compound & symmetry & case & functional & remark & result & measured \\
\hline
tetragonal CuHg$_{2}$InSe$_{4}$ & I$\bar{4}$ & - & GGA-PBEsol & - & C44 26.34 GPa; Voigt-Reuss-Hill Poisson ratio ν$_{VRH}$ 0.356; longitudinal acoustic velocity (polycrystalline average) 3.392 km/s; polycrystalline shear wave velocity 1.604 km/s; Debye temperature from elastic constants 180.6 K & - \\
cubic TiTa$_{2}$Ru & F$\bar{4}$3m & at 9 GPa & N12 & - & average volume per atom 15.3 A^3/atom & - \\
tetragonal platinum(II) sulfide & P4$_{2}$/mmc & uniaxial [100] strain of +1% & GGA-PBEsol & - & lowest ω$_{opt}$(Γ) (< 0 if imaginary) 107.2 cm^-1; lattice thermal conductivity at 300 K, averaged over x, y and z 63.38 W m-1 K-1; basal-plane (⊥ c) lattice thermal conductivity at T = 300 K 63.88 W m-1 K-1; lattice thermal conductivity κ$_{L}$ along c at 300 K 62.38 W m-1 K-1; orientation-averaged phonon thermal conductivity at 300 K for isotopically pure material 65.96 W m-1 K-1 & - \\
trigonal Al$_{3}$Rh$_{2}$ & P$\bar{3}$m1 & - & HSE & without LO-TO splitting & highest-frequency Γ mode without LO–TO splitting 348 cm^-1 & - \\
tetragonal Cd$_{2}$AsI & I$\bar{4}$2d & - & r²SCAN & without LO-TO splitting & highest-frequency Γ mode without LO–TO splitting 246 cm^-1 & - \\
Ca2LaNbO6 & I4/m & - & BEEF-vdW & - & average electron effective mass 1.06 m_0 & - \\
orthorhombic Zn$_{2}$TaN$_{3}$ & Cmc2$_{1}$ & - & r²SCAN & without LO-TO splitting & highest-frequency Γ mode without LO–TO splitting 845 cm^-1 & - \\
tetragonal Hf$_{4}$RhIn & P4/mmm & +2.4% isotropic strain within the (001) plane & HSE & - & theoretical band-gap energy 0.00 eV & - \\
tetragonal Cu$_{2}$PdZn$_{3}$ & P4/mmm & - & MACE-MPA-0 (machine-learned potential) & - & lowest ω$_{opt}$(Γ) (< 0 if imaginary) 91.17 cm^-1 & - \\
LiLa2NbO6 & P21/c & - & HSE & - & a-axis length 5.602 angstrom; b lattice parameter 5.797 angstrom; cell length c 9.682 angstrom; D$_{calc}$ 6.106 g/cm3; average nearest-neighbor distance 2.076 angstrom; β angle of the conventional unit cell 125.0 degrees & a = 5.616, b = 5.767 Å (293 K, neutron powder diffraction, on the paper's own axes) \\
monoclinic SrTa$_{2}$S$_{4}$O$_{2}$ & C2 & - & r²SCAN+D3(BJ) & doubtful: it includes the strain energy of another functional's geometry & formation energy from the elements -2.07 eV atom⁻¹ & - \\
rhombohedral Na$_{2}$ZnGeCl$_{6}$ & R3 & - & r²SCAN & - & ε$_{s}$ 7.2 & - \\
cubic NaLuRuH$_{6}$ & F$\bar{4}$3m & +2.25% [110]/[001] shear strain & mBEEF & - & theoretical smallest direct gap 3.354 eV & - \\
D1a WNi$_{4}$ & - & - & BLYP & - & average volume per atom 12.2 A^3/atom & volume = 11.67 Å³/atom (diffraction) \\
orthorhombic Nb$_{2}$Ru$_{2}$CN & Imm2 & - & r²SCAN+SOC & doubtful: it includes the strain energy of another functional's geometry & formation energy from the elements -0.24 eV atom⁻¹ & - \\
tetragonal TiCuSi$_{2}$ & P4/nmm & - & HSE & - & D(E) averaged from about 0.2 eV below to about 0.2 eV above E$_{F}$ 0.410 states/eV per atom; Voigt–Reuss–Hill shear modulus 100.3 GPa; Young's modulus E in the Hill approximation 244.4 GPa; C11 258.1 GPa; C12 119.0 GPa; C13 85.25 GPa & - \\
tetragonal Si$_{3}$Ni$_{2}$ & I4/mmm & - & GGA-PBEsol & - & average volume per atom 11.9 A^3/atom & - \\
cubic W$_{6}$AlGe & Pm$\bar{3}$ & - & r²SCAN & - & D$_{calc}$ 16.31 g/cm3; average nearest-neighbor distance 2.553 angstrom; a-axis length 4.966 angstrom; average of the 14 shortest interatomic distances from the W site 2.885 angstrom & - \\
Mg2Cd4S3Se3 & P3m1 & -1% biaxial strain in the (0001) plane & PET-MAD-S 1.6 (machine-learned potential) & - & average volume per atom 25.9 A^3/atom & - \\
trigonal RbPtO$_{6}$I & P312 & - & evGW@r²SCAN & - & theoretical smallest direct gap 5.128 eV & - \\
Ti3Ir2PdGaAl2 & Amm2 & - & GGA-PBEsol & - & lowest ω$_{opt}$(Γ) (< 0 if imaginary) 94.89 cm^-1 & - \\
ZrGe5N8 & R-3m & - & DFT-LDA & - & formation energy from the elements -0.51 eV atom⁻¹ & - \\
tetragonal YAgIn$_{5}$ & P4/mmm & - & GGA-PBEsol & - & lowest ω$_{opt}$(Γ) (< 0 if imaginary) 54.58 cm^-1; phonon-limited basal-plane resistivity at 300 K 17.34 μΩ·cm; c-axis electron-phonon resistivity at 300 K 24.77 μΩ·cm; λ$_{ep}$ 0.529; mean free path l$_{e}$ of conduction electrons at 300 K 7.331 nm & - \\
rhombohedral PbSn$_{4}$Te$_{5}$ & R$\bar{3}$m & - & PET-OMat-S (machine-learned potential) & - & average volume per atom 33.4 A^3/atom & - \\
orthorhombic MgBe$_{4}$S$_{2}$Se$_{3}$ & Imm2 & - & rVV10 & - & average volume per atom 18.0 A^3/atom & - \\
tetragonal CaSc$_{2}$Au$_{3}$ & P4/mmm & in the unit cell of CaY$_{2}$Au$_{3}$ & HISS & - & D(E) averaged from about 0.2 eV below to about 0.2 eV above E$_{F}$ 0.569 states/eV per atom & - \\
LaCoGa5 & P4/mmm & - & GGA-PBEsol & - & formation energy from the elements -0.46 eV atom⁻¹ & - \\
orthorhombic RuCoAl & Cmcm & - & PBEsol+DMFT & - & largest local d moment surviving at long times in the paramagnet 1.139 μ_B; largest instantaneous d-electron local moment 1.720 μ_B; m*/m$_{band}$ 2.580 & - \\
tetragonal Mg$_{2}$GaSn & I4/mmm & - & DFT-LDA & - & theoretical band-gap energy 0.00 eV & - \\
orthorhombic AgInGa$_{2}$ & Pmm2 & - & r²SCAN & - & D$_{calc}$ 7.750 g/cm3; average nearest-neighbor distance 2.891 angstrom; a-axis length 2.999 angstrom; b lattice parameter 4.029 angstrom; cell length c 6.422 angstrom; average first-shell bond length around the Ga site 3.067 angstrom & - \\
monoclinic In$_{4}$AsPSb$_{2}$ & Cm & +2.4% [010]/[100] shear strain & GGA-PBEsol & without LO-TO splitting & highest-frequency Γ mode without LO–TO splitting 299 cm^-1 & - \\
tetragonal Ag$_{2}$CuVTe$_{4}$ & P$\bar{4}$2m & - & PET-MAD-S 1.6 (machine-learned potential) & - & formation energy from the elements -0.23 eV atom⁻¹ & - \\